Computed values

Zn2MgO3 (P3m1, #156), Cu-for-Mg substitution (Cu_Mg) (site 2 of 2), 1-in-6 replacement
functional: GGA-PBE
cell parameter a: 3.294 angstrom
cell parameter along the c axis: 15.68 angstrom
average nearest-neighbor distance at the 4-coordinate dopant site: 2.007 angstrom
change in average atomic volume: -0.020 %

Ge
functional: GGA-PBEsol
cell parameter a: 5.688 angstrom
crystallographic density Dx: 5.242 g/cm^3
nearest-neighbor distance averaged over all atoms: 2.463 angstrom
average distance between Ge and its 4 nearest neighbours: 2.463 angstrom
observed: a = 5.66 Å, density 5.323 g/cm³ (diamond cubic, 293 K)

chalcopyrite GaCuS2
functional: GGA-PBEsol
cell parameter a: 5.312 angstrom
cell parameter along the c axis: 10.54 angstrom
observed: a = 5.35 Å (chalcopyrite, 300 K)

ZnAgLaAs2 (P3m1, #156), Au-for-Ag substitution (Au_Ag), 1-in-6 replacement
functional: GGA-PBEsol
cell parameter a: 4.291 angstrom
cell parameter along the c axis: 6.892 angstrom
average nearest-neighbor distance at the 4-coordinate dopant site: 2.613 angstrom
change in average atomic volume: -0.078 %

NbTaTiC3 (P3m1, #156)
functional: GGA-PBEsol
cell parameter a: 3.115 angstrom
cell parameter along the c axis: 7.604 angstrom

NiSe (R3m)
functional: GGA-PBEsol
cell parameter a: 9.836 angstrom
cell parameter along the c axis: 3.292 angstrom
observed: a = 10.01, c = 3.28 Å (X-ray diffraction)

Al4Se3S (R3m, #160), Ga-for-Al substitution (Ga_Al) (site 1 of 4), 1-in-16 replacement
functional: PBE+D3(BJ)
cell parameter a: 3.691 angstrom
average nearest-neighbor distance at the 4-coordinate dopant site: 2.493 angstrom
change in average atomic volume: 0.044 %

TaNi2 (I4/mmm)
functional: GGA-PBEsol
cell parameter a: 3.135 angstrom
cell parameter along the c axis: 7.795 angstrom
observed: a = 3.154, c = 7.905 Å (diffraction)

SnBa2 (Pnma, #62)
functional: GGA-PBEsol
cell parameter a: 8.544 angstrom
b: 5.585 angstrom
cell parameter along the c axis: 10.55 angstrom
crystallographic density Dx: 5.190 g/cm^3
nearest-neighbor distance averaged over all atoms: 3.477 angstrom
closest atom–atom distance: 3.430 angstrom

Hf2CN (P-3m1, #164)
functional: r²SCAN
cell parameter a: 3.178 angstrom
cell parameter along the c axis: 5.492 angstrom

Mo4W (Fmmm, #69)
functional: LDA
cell parameter a: 3.120 angstrom
b: 4.412 angstrom
cell parameter along the c axis: 22.03 angstrom
crystallographic density Dx: 12.43 g/cm^3
nearest-neighbor distance averaged over all atoms: 2.697 angstrom
closest atom–atom distance: 2.694 angstrom

NiPdSi2 (Pmn21, #31)
functional: LDA
cell parameter a: 3.376 angstrom
b: 5.330 angstrom
cell parameter along the c axis: 5.775 angstrom
crystallographic density Dx: 7.072 g/cm^3
nearest-neighbor distance averaged over all atoms: 2.314 angstrom
closest atom–atom distance: 2.312 angstrom

MnTa (Cmmm, #65)
functional: GGA-PBE
cell parameter a: 3.180 angstrom
b: 4.586 angstrom
cell parameter along the c axis: 4.035 angstrom
crystallographic density Dx: 13.31 g/cm^3
nearest-neighbor distance averaged over all atoms: 2.569 angstrom
closest atom–atom distance: 2.569 angstrom

InSbNi2O6 (R3, #146), Zn-for-Ni substitution (Zn_Ni) (site 1 of 2), 25% Zn-doped
functional: GGA-PBE
remark: not the ground state
cell parameter a: 5.309 angstrom
cell parameter along the c axis: 14.19 angstrom
average nearest-neighbor distance at the 6-coordinate dopant site: 2.153 angstrom
change in average atomic volume: 0.881 %

Ti5Si3 (P63/mcm)
functional: GGA-PBEsol
cell parameter a: 7.401 angstrom
cell parameter along the c axis: 5.070 angstrom
observed: a = 7.465 Å (hexagonal)

Pt4SSe4Te3 (P3m1)
functional: PBE+D3(BJ)
cell parameter a: 3.860 angstrom
cell parameter along the c axis: 19.42 angstrom